Simulation summary

PBEsol gives LiLa₂AgO₂S₂ (P-4m2) an enthalpy of formation of -2.3 eV atom⁻¹.
SevenNet-0 (machine-learned potential) gives CuBiO2 (Pma2) a mean atomic volume of 17 Å³/atom.
r2SCAN predicts that Co₃AlS₄ (I-42m) has a density of states N(E) averaged over approximately E_F ± 0.2 eV of 0.433 states/eV per atom, a spin polarization P close to the Fermi level of -99.96 % and a max. atomic spin moment m_s of 2.330 μ_B.
r2SCAN+rVV10 predicts that Nb₂Mo₂CN₃ (P3m1) has a density of states N(E) averaged over approximately E_F ± 0.2 eV of 0.364 states/eV per atom.
TM predicts that Cr₃NbHf₂N₆ (P3m1) has a density of states N(E) averaged over approximately E_F ± 0.4 eV of 0.280 states/eV per atom, a spin polarization P close to the Fermi level of -16.33 % and a max. atomic spin moment m_s of 2.575 μ_B.
PET-OMat-S (machine-learned potential) predicts that Fe₆CoNi₅ (P2/m) (at 3 GPa) has a mean atomic volume of 10 Å³/atom.
HSE06 gives C₁₃H₁₁Br₂N₂Sb (Cm) (+1% biaxial strain parallel to (001)) (remark: doubtful: the cell may not be fully relaxed) an effective mass of electrons of 3.44 m₀.
PBEsol gives CsTlSe (P4/nmm) a median of the optical transition energies of 3.620 eV.
WC predicts that CrAu₆In (P4/mmm) (ferromagnetic configuration) (remark: doubtful: it includes the strain energy of another functional's geometry) has an enthalpy of formation of 0.0 eV atom⁻¹.
r2SCAN gives Nb₂Cu (P6₃/mmc) (at 20 GPa) a lattice parameter a of 4.367 Å, a c of 5.283 Å, a ρ_calc of 9.492 g/cc, a nearest-neighbor distance averaged over all atoms of 2.561 Å, a shortest center-to-vertex distance in the Cu coordination polyhedron of 2.521 Å and a d_max from Cu to its first coordination shell of 2.846 Å.
r2SCAN predicts that Sn₃Si (Imm2) has a mean atomic volume of 31 Å³/atom.
r2SCAN predicts that CuGe₄Se₃Te₂ (I4mm) has a lattice parameter a of 3.995 Å, a c of 29.12 Å, a ρ_calc of 6.046 g/cc, a nearest-neighbor distance averaged over all atoms of 2.603 Å, a shortest center-to-vertex distance in the Cu coordination polyhedron of 2.651 Å and a d_max from Cu to its first coordination shell of 2.840 Å.
r2SCAN-L predicts that CrC (Cmcm) (with the lattice vectors of CrB) has a density of states N(E) averaged over approximately E_F ± 0.2 eV of 0.789 states/eV per atom and a mean carrier speed at the Fermi energy of 2.980 10⁵ m/s.
r2SCAN predicts that WMo₅N₃ (P3m1) (+3% biaxial strain parallel to (0001)) has a density of states N(E) averaged over approximately E_F ± 0.2 eV of 0.617 states/eV per atom, an energy difference ΔE with respect to the unstrained lattice of 34.89 meV atom⁻¹ and a half-trace of the in-plane stress tensor (compression negative) of 13.71 GPa.
HSE06 gives Ti₄MnCu₃ (P4/mmm) (remark: doubtful: it includes the strain energy of another functional's geometry) an enthalpy of formation of 0.0 eV atom⁻¹.
rev-vdW-DF2 gives ZrSnS₂Se₂ (P3m1) ((0001) plane strained biaxially by +2.4%, remaining dimensions unchanged) an effective mass of electrons of 0.46 m₀.
rVV10 gives LuOBr (Pmmn) a mean atomic volume of 23 Å³/atom. Experiment gives LuOBr (P4/nmm) a volume of 19.73 Å³/atom (293 K, diffraction).
PBEsol gives CoGaGe (Pnma) ((001) plane strained biaxially by -2.25%, remaining dimensions unchanged) a density of states N(E) averaged over approximately E_F ± 0.4 eV of 0.563 states/eV per atom, an energy difference ΔE with respect to the unstrained lattice of 13.43 meV atom⁻¹ and a half-trace of the in-plane stress tensor (compression negative) of -7.096 GPa.
MACE-MPA-0 (machine-learned potential) predicts that HfRh₄Zn₂Si (P4/mmm) has an enthalpy of formation of -0.8 eV atom⁻¹.
r2SCAN gives RbUO3Cl (P21/m) (+3% uniaxial strain along [100], other dimensions held) an energy difference ΔE with respect to the unstrained lattice of 2.770 meV atom⁻¹ and a uniaxial stress σ (positive in tension) of 1.345 GPa.
HSE06+D3(BJ) gives CH₄N₂O (P4/nmm) a computed E_g of 6.2 eV.
PBEsol+SOC gives D03-ordered Fe₃Al (under uniaxial strain of -3.6% in the [111] direction, other dimensions fixed) a density of states N(E) averaged over approximately E_F ± 0.2 eV of 0.949 states/eV per atom, a max. atomic spin moment m_s of 2.222 μ_B and a maximum absolute m_orb over all atomic sites of 0.048 μ_B. Measurements on unstrained Fe3Al (Fm-3m) find an ordered moment of 1.46 μB (for Fe, Fe II site, average).
r2SCAN gives Cr₂CdC (Cm) (magnetic ordering: 120° spiral) a density of states N(E) averaged over approximately E_F ± 0.4 eV of 0.633 states/eV per atom.
rVV10 predicts that C₆H₁₈B₃Cl₆N₃Ge₃ (R3c) has a B_0 of 13 GPa.